Computed values

Task: estimate the GGA-PBEsol result for ScCuSe2 in #166.
Answer: mean electron mass 0.64 m_e

Task: estimate the PET-OMat-S (machine-learned potential) result for Ga5N2PAs2 in R3m (-2.4% biaxial strain in the (0001) plane).
Answer: volume 17.5 Å³/atom

Task: estimate the r²SCAN result for NbWAl2Rh2 in #44.
Answer: energy of formation -0.46 eV/atom

Task: estimate the HSE12s result for TiNi6Ga in P4/mmm.
Answer: calculated band gap 0.00 eV

Task: estimate the HSE06+D3 result for N2O in #62 (under 6 GPa).
Answer: calculated smallest direct gap 7.375 eV

Q: What does r²SCAN give for NiFe in P42/mmc (started as Pmmm)?
A: The net moment is 1.78 μB/atom.
When NiFe (alloy, Fm-3m) is measured, the saturation moment per atom is 1.64 μB (magnetic induction).

Q: What does HSE give for NbMoRuIr5 in #25?
A: The calculated band gap is 0.00 eV.

Task: estimate the GGA-PBEsol result for Pb2MgZnS4 in #47 (constrained to the Pb2MgZnSe4 lattice).
Answer: density of states within about 0.2 eV of the Fermi level 0.145 states/eV per atom

Q: What does mBJ give for LaY2Sc3O9 in #8 (constrained to the LaY2Lu3O9 lattice) (remark: doubtful)?
A: The hole mass (harmonic mean over directions) is 4.726 m_e.

Q: What does r²SCAN give for Sc5Ir6Al in #71?
A: The energy of formation is -1.11 eV/atom.

Task: estimate the r²SCAN+D4 result for CO2-III (biaxially strained by +2.25% in the (010) plane, cell otherwise fixed).
Answer: energy relative to the unstrained cell 0.883 meV/atom and mean in-plane stress, positive in tension 0.391 GPa

Task: estimate the GGA-PBEsol result for Co21NiPt2 in #71 (under 1.5 GPa).
Answer: lattice constant a 4.969 Å, lattice constant b 7.010 Å, lattice constant c 14.91 Å, density 10.79 g/cm³, mean distance to the nearest neighbour 2.453 Å and shortest distance from Ni to its first shell of neighbours 2.427 Å

Task: estimate the r²SCAN result for Cd4MnS4Se in I-4 (spins ferromagnetic).
Answer: mean electron mass 0.13 m_e

Q: What does GAM give for Sr3CaAu6Ag2 in #22 (under 1 GPa)?
A: The density of states within about 0.4 eV of the Fermi level is 0.335 states/eV per atom.

Q: What does PET-OMat-S (machine-learned potential) give for BaHgIn in #12?
A: The shear modulus (Hill average) is 12.30 GPa, the Young's modulus (Hill average) is 32.28 GPa, the Poisson's ratio (Hill average) is 0.311, the longitudinal speed of sound in a polycrystal is 2.435 km/s, the transverse speed of sound in a polycrystal is 1.274 km/s and the elastic Debye temperature is 132.2 K.

Task: estimate the GGA-PBEsol result for BaAl2TiO6 in #148.
Answer: mean electron mass 2.27 m_e

Task: estimate the WC result for YGaN2 in #166.
Answer: hole mass (harmonic mean over directions) 0.672 m_e

Task: estimate the SevenNet-l3i5 (machine-learned potential) result for In3Y4BN8 in #156 (under 5 GPa).
Answer: volume 15.6 Å³/atom

Q: What does GGA-PBEsol give for CdAt2 in #122?
A: The bulk modulus is 9 GPa.

Task: estimate the BEEF-vdW result for cubic ZrN.
Answer: elastic constant C33 527.4 GPa, elastic constant C44 114.2 GPa, Poisson's ratio (Hill average) 0.248, longitudinal speed of sound in a polycrystal 7.848 km/s, transverse speed of sound in a polycrystal 4.543 km/s and elastic Debye temperature 652.2 K
Experiment gives it a C44 of 138 GPa (rock salt), a Poisson's ratio of 0.25 and a Debye temperature of 515 K (B1, calorimetric, computed per mole of metal atoms, not per mole of all atoms, low-temperature specific heat).

Task: estimate the r²SCAN result for TaNb3As2P2 in #8 (+0.75% equibiaxial strain in (001)).
Answer: energy relative to the unstrained cell 1.615 meV/atom and mean in-plane stress, positive in tension 2.171 GPa

Task: estimate the GGA-PBEsol result for BaIn4As2 in C2/m.
Answer: volume 27.4 Å³/atom

Task: estimate the HSE result for Ir6Cu3AlIn2 in C2/m (on the lattice of Ag6Cu3AlIn2).
Answer: calculated band gap 0.00 eV

Task: estimate the HSE result for BeCaO2 in #122 (+1% equibiaxial strain in (001)).
Answer: volume 10.2 Å³/atom

Q: What does TM give for Pu2C3-type Y2C3 (uniaxial ε_[001] = +2.4%, ε⊥ = 0)?
A: The density of states within about 0.4 eV of the Fermi level is 0.350 states/eV per atom.

Task: estimate the GGA-PBEsol result for MnFeCo2Pd6 in #11 (constrained to the MnFeCo2Ni6 lattice).
Answer: calculated band gap 0.00 eV

Task: estimate the r²SCAN+rVV10 result for Y2Ge3Si2 in #12.
Answer: calculated band gap 0.00 eV

Q: What does BEEF-vdW give for Fe3Pt in #10?
A: The calculated band gap is 0.00 eV.

Q: What does r²SCAN+D3(BJ) give for Hf2TeSeH2Br2 in Pm?
A: The energy of formation is -1.24 eV/atom.

Q: What does MACE-MPA-0 (machine-learned potential) give for BaGe4O9 in P321 (-0.8% biaxial strain in the (11-20) plane)?
A: The volume is 13.7 Å³/atom.
Experiment gives unstrained BaGe4O9 (P3) a volume of 13.17 Å³/atom (diffraction).

Q: What does GGA-PBEsol give for La4Hf2O in #139?
A: The density of states within about 0.2 eV of the Fermi level is 1.127 states/eV per atom.

Task: estimate the HSE06+SOC result for Rb2MnCl6 in #225 (ferromagnetic alignment).
Answer: net moment 0.33 μB/atom